* LiNbN2 in Pnma: DFT (r2SCAN) energy of formation -1.14 eV per atom
* thortveitite (Sc2Si2O7) in C2/m: r²SCAN+rVV10, averaged at 300 K mean hole mass 3.74 mₑ
* monoclinic Lu₂MgTe₄(001) slab in P2/m, monoclinic: r²SCAN+rVV10 (remark: may be polar) surface energy 0.83 J/m²
* monoclinic LaCO in C2/m, monoclinic: DFT (r2SCAN) density 5.34 g/cm³, energy above competing phases 34 meV/atom, cohesive energy 6.92 eV/atom
* Sc4TeS2 in Cmcm: DFT (r2SCAN) bulk modulus 89 GPa
* tetragonal Cu₂InBSe₄(102) slab in I-42m, tetragonal: DFT (r2SCAN) ionization potential 5.15 eV
* Mg8GaIr7F48 in R-3: DFT (r2SCAN) bulk modulus 31 GPa
* AuCu3-type YIn₃: DFT (PBEsol) shear modulus 30 GPa, Young's modulus 77 GPa
* triclinic Pb₂₄Ti₇SnO₄₀(110) slab in P1, triclinic: DFT (r2SCAN) surface energy 0.55 J/m²
* cubic Y₂AgHg in Fm-3m, cubic: DFT (r2SCAN) energy of formation -0.46 eV per atom
* monoclinic KLa₂NbO₆ in C2/m, monoclinic: DFT (r2SCAN) shear modulus 47 GPa, Young's modulus 122 GPa
* cubic TlGa₁₅N₁₆ in Im-3m, cubic: r²SCANh calculated band gap with spin-orbit coupling 1.43 eV, density 7.96 g/cm³, energy above competing phases 572 meV/atom
* monoclinic TbAlGe₂O₇ in P2₁/c, monoclinic: r²SCAN+rVV10 density 5.77 g/cm³, energy above competing phases 21 meV/atom
* OsPS in P21/c: hybrid DFT (HSE06) calculated band gap 1.68 eV
* tetragonal CuMg₃₀AlO₃₂ in P4/mmm, tetragonal: DFT (r2SCAN) shear modulus 127 GPa, Young's modulus 305 GPa
* monoclinic Sn₃SbSe₆(001) slab in P2₁/m, monoclinic: r²SCAN+rVV10 surface energy 0.19 J/m²
* monoclinic TbIBr₂ in C2/m, monoclinic: rev-vdW-DF2 energy of formation -1.74 eV per atom
* orthorhombic CdInAsS(010) slab in Pmn2₁, orthorhombic: DFT (r2SCAN) surface energy 0.41 J/m²
* Fe3Pt4Al in Pmmm: DFT (r2SCAN) calculated band gap 0.00 eV
* tetragonal Ca₂Pt₄GaGe₃ in P-4m2, tetragonal: DFT (r2SCAN) volume 18.6 Å³ per atom
* SmAg3Te3 in R-3: hybrid DFT (HSE06) (remark: 4f levels left out) calculated band gap 1.71 eV
* Ni2Ir in Cmcm: r²SCAN+rVV10 density 14.56 g/cm³, energy above competing phases 50 meV/atom, cohesive energy 5.77 eV/atom, states at Fermi level 1.29 per eV per atom
* orthorhombic LiSr₃Pd(101) slab in Pnma, orthorhombic: DFT (r2SCAN) surface energy 0.35 J/m²
* orthorhombic CeRuRh(112) slab in Imma, orthorhombic: DFT (r2SCAN) surface energy 1.43 J/m²
* orthorhombic MgB₄ in Pnma, orthorhombic: DFT (r2SCAN) volume 8.9 Å³ per atom [lab value: volume = 9.04 Å³/atom (diffraction)]
* monoclinic GaTe in C2/m, interstitial H: r²SCAN+rVV10, against HSE06's band edges defect's deepest level, from the nearer band edge 0.81 eV, defect's donor level, below the conduction-band bottom 0.87 eV, defect's acceptor level, above the valence-band top 0.81 eV, formation energy of interstitial H⁺ at the valence-band top 0.89 eV
* Ta9VO25 in I-4: DFT (r2SCAN) bulk modulus 186 GPa
* orthorhombic InBF₄ in Pnma, orthorhombic: r²SCAN+rVV10 volume 14.8 Å³ per atom [lab value: volume = 16.09 Å³/atom (diffraction)]
* GdI2 in P63/mmc: r²SCAN+rVV10 (remark: the magnetic order is undecided) net moment 0.00 μB per atom [lab value: saturation moment per atom = 2.443 μB (powder, magnetisation)]
* D019 Mn₃Ge(10-10) slab: DFT (r2SCAN) adsorption energy of whole H2O in r2SCAN -0.63 eV
* orthorhombic TaFeP in Pnma, orthorhombic: DFT (r2SCAN) shear modulus 158 GPa, Young's modulus 401 GPa
* trigonal MnFe₄Ga in P3m1, trigonal: DFT (r2SCAN) energy above competing phases 49 meV/atom, states at Fermi level 0.64 per eV per atom